| formula | space group | case | experiment | functional | remark | result |
|---|---|---|---|---|---|---|
| Zn4Cu2Ni2La3 | #71 | (0 1 1) slab | - | DFT-r2SCAN | - | r2SCAN E_ads(CH4, molecular) -0.19 eV |
| tetragonal perovskite VPbO3 | - | - | volume = 13.53 Å³/atom (300 K, diffraction) | r2SCAN+U | - | V/N 14 Å3/atom |
| LaCO | #12 | compare: mixture | - | RPBE | - | bandgap computed using the RPBE functional 3.38 eV |
| PbNa2F6 | #136 | - | - | DFT-HSE06 | - | computed lowest direct bandgap 5.68 eV |
| ZrGaSe | #129 | plane: (0 0 1), along: 1 0 0 | - | r2SCAN+rVV10 | - | τ_ideal 9.7 GPa; γ at τ_max 16 % |
| PaGaCa2O6 | #14 | - | - | DFT-r2SCAN | - | formation enthalpy -3.2 eV/atom |
| GaP:Be (N_Be = 10^19.3 cm⁻³, T_growth = 1000 °C, anion share = 0.5) | - | - | - | HSE (33% exact exchange) with charged-cell correction | - | acceptor depth 0.0392 eV |
| SiGe/Si heterostructure containing Ga–Sb pairs (Si strain +1.5%) | - | - | - | HSE06 with PBE spin-orbit shift and PBE potential alignment | positive if it keeps its carrier in the second material | valence band offset 0.263 eV; conduction-band discontinuity ΔEC -0.253 eV |
| TaS2Cl2 | #12 | - | - | HSE06+D3 | - | computed lowest direct bandgap 2.20 eV; ρ_calc 5.11 g cm⁻³; energy relative to competing phases 20 meV per atom |
| CuInSe2, doped with 10^18 cm⁻³ Zn, grown at 600 °C with anion share 1 and copper share 0.8 | - | - | - | VASP (PBEsol) | - | decimal logarithm of the hole number density per cubic centimetre 20.88; acceptor depth 0.0386 eV; log10 of the compensating charge density in e/cm³ 19.88; supersaturation Δμ -0.652 eV |
| Sn impurity in Rh at 750 °C and −1.3 GPa | - | - | - | PBEsol energies in the five-frequency model | positive pressure is hydrostatic tension | Arrhenius activation energy of the solute diffusivity 3.81 eV |
| W9ZnC8 | P-6m2 | - | - | DFT-r2SCAN | - | formation enthalpy -0.1 eV/atom |